ordered GeS0.5Se0.5 (space group #31), neutral antisite Se on the S sublattice, biaxial ε∥ = +2.4%, (010) plane in the ordered lattice's basis, cell size 32 atoms by HSE06@PBE → calculated widest gap in the density of states around EF 1.647 eV, calculated E_LUMO − E_HOMO 1.647 eV; vs experiment: undoped GeS0.5Se0.5 (alloy, Pnma): band gap = 1.38 eV (polarised absorption and photoreflectance)
InSbSe3 (space group #160), freestanding sheet, 1 layer thick by PBE+D3(BJ) (remark: doubtful) → ionisation energy 5.77 eV
GeS, Te substituting for S in a sheet, 1 in 16 by HSE06 → calculated widest gap in the density of states around EF 1.704 eV, calculated E_LUMO − E_HOMO 1.704 eV
ordered CoP0.5As0.5(010) slab (space group #31), 10.4 Å thick film by PBE → electronic density of states near the Fermi level (within about 0.2 eV) 0.697 states/eV per atom
rock-salt YSb(001) slab, 12.4 Å thick film by PET-OMAD-S (machine-learned potential) → surface energy 0.62 J m-2
TlGaTe2 (space group I4/mcm), (100) surface, 12.5 Å film by r2SCAN → surface energy 0.19 J m-2
ordered Cu2Sb0.5As0.5 (space group #99), neutral vacancy on the Cu sublattice (next to 1 As, 4 Cu and 4 Sb), vs. pure elements, 24 atoms/cell by AM05 (remark: doubtful: it includes the strain energy of another functional's geometry) → formation energy E_f 0.21 eV
MgZnSc4O8 (space group #216) by PBEsol → direction-averaged hole mass mh (harmonic mean) 1.057 m₀
Cu3Ni(111) slab (space group #221), 8.2 Å thick film by PBE (remark: doubtful: it includes the strain energy of another functional's geometry) → surface energy 1.81 J m-2
Sn2Si3C4Ge (space group P3m1), N substituting for C (next to 3 Si and 1 Sn), 1 in 16 by PBE → cell parameter a 3.447 Å, unit cell dimension c 14.41 Å, mean distance between the dopant and its 4 nearest neighbours 2.140 Å, change in average atomic volume 0.273 %
LaIn3 (space group #221) by PBE → cell parameter a 4.797 Å, ρ 7.269 g cm⁻³, ⟨dNN⟩ 3.392 Å, min. internuclear distance 3.392 Å; vs experiment: a = 4.739 Å
Ni3PSn2Cl (space group #160), neutral vacancy on the Cl sublattice, 28-site supercell by PBE → mean radial displacement of the defect's first coordination shell (positive outward) -0.119 Å, displacement d_max of the most displaced host atom 0.293 Å
ZrTi2TaSi8 (space group #25) by r2SCAN → E_form -0.49 eV atom⁻¹
MgFeB4 (space group #191), Mn on the Mg site, on 1 of 4 sublattice sites by PBE → electronic density of states near the Fermi level (within about 0.4 eV) 0.443 states/eV per atom, spin polarization P close to the Fermi level -18.88 %, total spin magnetic moment of the cell 11.63 Bohr magnetons, maximum site-projected spin moment 2.291 Bohr magnetons
B2 MgY (space group #221) by PBE → calculated energy band gap 0.00 eV
Mo3Al (space group Immm) by r²SCAN+rVV10 → electronic density of states near the Fermi level (within about 0.2 eV) 0.721 states/eV per atom, average Fermi velocity 3.909 10⁵ m/s
Mg2CoO4 (space group #227), neutral antisite Mg on the Co sublattice, 28-site supercell by PBE (remark: doubtful: the moment doesn't fit the electron count, so bands are partly filled on this k-mesh) → total spin magnetic moment of the cell 5.869 Bohr magnetons, maximum site-projected spin moment 2.939 Bohr magnetons
corundum-type In2O3(0001) slab, 9.8 Å thick film by r2SCAN (remark: doubtful: it includes the strain energy of another functional's geometry) → surface energy 1.28 J m-2
NiCoSi4 (space group R-3m), Pt substituting for Ni, 1 in 4 by PBE → electronic density of states near the Fermi level (within about 0.4 eV) 0.215 states/eV per atom
Mg2ZnSi3N6 (space group #8) by PBE+D3(BJ) → mean atomic volume 10.7 Å³/atom
CuAuSn(001) slab (space group #139), 13.0 Å thick film by PBE → surface energy 0.60 J m-2
PdSb2(001) slab (space group #205), 9.8 Å thick film by PBEsol (remark: doubtful: it includes the strain energy of another functional's geometry) → surface energy 0.70 J m-2
RhCo2(10-10) slab (space group #164), 6.7 Å thick film by PBEsol → ⟨dNN⟩ 2.437 Å, z_max − z_min of the slab's atomic positions 5.136 Å, min. internuclear distance 2.379 Å
Nb3C2N (space group #182) by PET-OMAD-S (machine-learned potential) → mean atomic volume 10.8 Å³/atom
GeSb2Se4 (space group R3m) by HSE06 → calculated energy band gap 0.44 eV
HfTiC (space group #160) by SevenNet-0 (machine-learned potential) → Hill shear modulus 43.37 GPa, Young's modulus (Voigt–Reuss–Hill average) 116.8 GPa, single-crystal elastic constant C11 251.4 GPa, single-crystal elastic constant C12 91.43 GPa, single-crystal elastic constant C13 78.77 GPa, single-crystal elastic constant C33 163.8 GPa
RhPt (space group #166) by PBEsol → mean atomic volume 14.3 Å³/atom
ordered Hf0.75Ti0.25O2 (space group #121), neutral vacancy on the O sublattice (4-fold site), 24-site supercell by LDA → displacement d_max of the most displaced host atom 0.221 Å
BaB2S4 (space group #9), neutral vacancy on the B sublattice (3-fold site), vs. pure elements, 28 atoms/cell by optB88-vdW (remark: doubtful: it includes the strain energy of another functional's geometry) → formation energy E_f 2.82 eV
HfZrSnSe6 (space group #156), In on the Zr site, on 1 of 4 sublattice sites by PBE+D3(BJ) → cell parameter a 3.780 Å, unit cell dimension c 18.02 Å, mean distance between the dopant and its 6 nearest neighbours 2.755 Å, change in average atomic volume -0.243 %
ordered CdSe0.5Te0.5(11-20) slab (space group #156), 8.9 Å thick film by PBEsol → ⟨dNN⟩ 2.642 Å, z_max − z_min of the slab's atomic positions 7.461 Å, min. internuclear distance 2.571 Å
Y2PdNiBi2 (space group #160), neutral antisite Ni on the Pd sublattice, vs. pure elements, 24 atoms/cell by MACE-MPA-0 (machine-learned potential) → formation energy E_f 0.80 eV